First-principles data

In4Ga4As3Sb5 [Pmm2] / PET-OMat-S (machine-learned potential) / bulk modulus: 44 GPa
I1 In1 [Cmcm, #63] / PBEsol / theoretical band gap: 1.19 eV
Al2 N1 P1 [R3m, #160], +1.6% uniaxial strain along [1-100], other dimensions held / r2SCAN (remark: without LO-TO splitting) / highest zone-center phonon frequency: 652 cm-1
Ga1 P2 Sb1 [P-4m2, #115], at 1.5 GPa / r2SCAN+rVV10 / density of states at the Fermi level: 0.449 states/eV per atom / mean Fermi velocity: 5.774 10⁵ m/s
Al5 As2 P3 [I-4m2, #119], -2.25% biaxial strain in the (110) plane, other dimensions held / GFN1-xTB (tight binding) / energy relative to the unstrained cell: 10.97 meV/atom / mean in-plane stress, positive in tension: -3.841 GPa
Ga1 In1 O3 [R-3, #148] / PBE / theoretical band gap: 1.70 eV; vs experimental value: Ga1 In1 O3 (β-Ga2O3 type, C2/m): band gap = 3.3 eV (approximate)
W4MoN5 [Cm], -1% uniaxial strain along [100] / PBE / lattice constant a: 12.48 Å / lattice constant b: 2.877 Å / lattice constant c: 5.797 Å / density: 14.50 g/cm³ / mean distance to the nearest neighbour: 2.169 Å / shortest distance from W to its first shell of neighbours: 2.142 Å
wurtzite CdTe [P63mc] / r2SCAN+D3(BJ) / theoretical band gap: 1.28 eV; vs experimental value: CdTe (P63mc): band gap = 1.47 eV (film, UV-Vis absorption)
Al4 Ga1 N6 Y1 [P3m1, #156] / PET-OMAD-S (machine-learned potential) (remark: doubtful: the cell is unstable against strain in DFT) / elastic constant C11: 296.9 GPa / elastic constant C12: 110.2 GPa / elastic constant C13: 96.24 GPa / elastic constant C33: 314.8 GPa / elastic constant C44: -44.97 GPa
In2GaAlSb4 [P3m1], +2.4% biaxial strain in the (0001) plane / PET-MAD-S 1.6 (machine-learned potential) / energy relative to the unstrained cell: 11.40 meV/atom / mean in-plane stress, positive in tension: 2.293 GPa
Hf1 O6 Sr2 Ti1 [Amm2, #38], +2.4% uniaxial strain along [100] / r2SCAN / longest distance from Sr to its first shell of neighbours: 2.993 Å / mean transverse strain: -0.597 %
Pb2 S1 Se1 [P4/mmm, #123], +3% uniaxial strain along [001] / PBEsol / lattice constant a: 4.236 Å / lattice constant c: 6.182 Å / density: 7.865 g/cm³ / mean distance to the nearest neighbour: 2.995 Å / shortest distance from S to its first shell of neighbours: 2.995 Å / longest distance from S to its first shell of neighbours: 3.091 Å
Hf1 O2 [P42/nmc, #137], -1% uniaxial strain along [001] / PBE (remark: without LO-TO splitting) / highest zone-center phonon frequency: 657 cm-1; vs experimental value: unstrained Hf1 O2 (P21/c): highest zone-centre phonon = 773 cm⁻¹ (Raman scattering)
MgSiO3 [Imm2], started as Cm / PBE / energy relative to the Imm2 structure: 0.00 meV/atom
In2 Se4 Zn1 [Aem2, #39] / PBE / theoretical band gap: 0.97 eV; vs experimental value: In2 Se4 Zn1 (defect chalcopyrite, I-4): band gap = 1.82 eV (photoelectric)
Hg1 Li2 Mg1 [Fm-3m, #225] / PBE+SOC / density of states within about 0.2 eV of the Fermi level: 0.338 states/eV per atom / mean Fermi velocity: 9.538 10⁵ m/s
Mg6 N2 P1 Sb1 [P4/mmm, #123] / PBE+D3(BJ) / theoretical smallest direct gap: 1.282 eV
Mg5 S3 Se2 [R3m, #160] / PBEsol / density: 2.604 g/cm³ / mean distance to the nearest neighbour: 2.471 Å / lattice constant a: 4.079 Å / lattice constant c: 49.87 Å / mean distance from the Mg site to its 4 nearest neighbours: 2.497 Å
N1 Te3 Y3 [P-62m, #189] / r2SCAN / mean electron effective mass: 0.27 m_e
Hf3Ti5Si8 [Pm] / PBE / formation energy: -0.77 eV/atom
Ga1 In1 P1 Sb1 [R3m, #160] / r2SCAN / density of states within about 0.2 eV of the Fermi level: 0.122 states/eV per atom
Hf1 Se8 Zr3 [R-3m, #166] / LDA / density of states within about 0.4 eV of the Fermi level: 0.460 states/eV per atom
F3 Li1 Mn1 [Pccn, #56] / HSE06 / largest spin moment on one atom: 4.649 μB
Ge3 N8 Zr3 [R3, #146] / PBE (remark: doubtful) / hole mass (harmonic mean over directions): 1.181 m_e